Calculations on AgLuOS (I-4m2) with PET-MAD-S 1.6 (machine-learned potential) yield a mean atomic volume of 17.1 Å^3/atom.

Calculations on ordered Sn0.5Si0.5O2 (Pc) ((001) biaxial strain, ε = +2%) with rigid-ion Morse (force field) (remark: doubtful: it relaxed to a cell whose proportions differ from the given one's by over 8%) yield a mean atomic volume of 16.9 Å^3/atom.

Calculations on ordered BaTi0.5Zr0.5O3 (P4/mmm) (at p = 4.5 GPa) with PET-OMAD-S (machine-learned potential) yield a mean atomic volume of 13.3 Å^3/atom.

Calculations on Cs3CeBr6 (Fm-3m) (at 1.5 GPa) with PBEsol yield a mean atomic volume of 43.5 Å^3/atom.

With PBE, we obtain for H3ISr2 (P-3m1) (-1% uniaxial strain parallel to [1-100]) a mean atomic volume of 20.0 Å^3/atom.

With PBE, we obtain for F3La (Pnma) (+1% uniaxial strain parallel to [100]) a mean atomic volume of 14.7 Å^3/atom. In experiments on unstrained F3La (P-3c1), the volume is 13.69 Å³/atom (diffraction).

Calculations on KRbCr2O3 (R-3m) (at 3 GPa) with LDA yield a mean atomic volume of 19.0 Å^3/atom.

With PET-MAD-S 1.6 (machine-learned potential), we obtain for Al2NP (P3m1) ((0001) biaxial strain, ε = +2%) a mean atomic volume of 15.3 Å^3/atom.

Calculations on CoO4Pt2Zn (P2/m) with PBEsol yield a mean atomic volume of 10.6 Å^3/atom.

Calculations on O4SiTi (C2) ((001) biaxial strain, ε = +0.5%) with PET-OMat-S (machine-learned potential) yield a mean atomic volume of 21.0 Å^3/atom.

Calculations on Ga3AlO6 (Cm) (+1.6% biaxial strain in the (001) plane) with PBEsol yield a mean atomic volume of 10.6 Å^3/atom.

With PET-OMat-S (machine-learned potential), we obtain for CHfN3Zr3 (R3m) a mean atomic volume of 12.3 Å^3/atom.